[r2SCAN+rVV10] SrRhSb (P21/c): formation energy per atom = -0.86 eV atom⁻¹
[HSE06] thorutite (ThTi2O6): formation energy per atom = -3.49 eV atom⁻¹; vs experiment: formation enthalpy = -3097 kJ/mol, or -3.566 eV/atom (298 K, oxide melt drop solution calorimetry)
[r2SCAN+rVV10] Mg3MoO6 (R-3): formation energy per atom = -2.67 eV atom⁻¹
[SCAN] orthorhombic BeSiN2 (Pna21): formation energy per atom = -1.42 eV atom⁻¹